When h-boron nitride (uniaxially strained by +3% along [1-100], zero transverse strain) is calculated with r²SCAN+rVV10, the energy relative to the unstrained cell is 21.61 meV/atom and the uniaxial stress, positive in tension is 25.88 GPa.

When GaBS2 (space group P-6m2) is calculated with GLLB-SC, the mean electron effective mass is 0.56 m_e.

We ran PBEsol on LaLuAl2O6 (space group I-42m, No. 121) ((100) biaxial strain, ε = +1.2%) and found that its calculated band gap is 3.68 eV.

When C14 Laves phase TiFe2 ((0001) biaxial strain, ε = -2.4%) is calculated with RPBE (remark: doubtful), the volume is 12.8 Å³/atom. Measurements on unstrained TiFe2 (P63/mmc) find a volume of 13.00 Å³/atom (diffraction).

When β-silicon nitride (uniaxially strained by +1% along [0001], zero transverse strain) is calculated with PBE, the static dielectric constant is 8.2. In experiments on unstrained Si3N4 (β, P63/m), the static permittivity is 7.9 (ceramic, 298 K).

We ran r2SCAN on FeBiO3 (space group Pm-3m) and found that its density is 8.990 g/cm³, its mean distance to the nearest neighbour is 2.093 Å, its lattice constant a is 3.866 Å and its mean distance from the Fe site to its 6 nearest neighbours is 1.933 Å. As measured, FeBiO3 (perovskite, R3c) has a density of 8.331 g/cm³ (from unit-cell volume).

We ran PBE on Sn3Sb2 (space group Pn-3m, No. 224) (under biaxial strain of +2% in the (001) plane, other dimensions fixed) (remark: doubtful: the k-mesh, or the interpolation on it, may be too coarse) and found that its density of states within about 0.2 eV of the Fermi level is 0.299 states/eV per atom.

We ran GFN1-xTB (tight binding) on W3SnSSe7 (space group P3m1) (-1.6% biaxial strain in the (0001) plane) (remark: doubtful: it relaxed to a cell whose proportions differ from the given one's by over 8%) and found that its density of states within about 0.4 eV of the Fermi level is 0.209 states/eV per atom, its energy relative to the unstrained cell is 4.458 meV/atom and its mean in-plane stress, positive in tension is -0.705 GPa.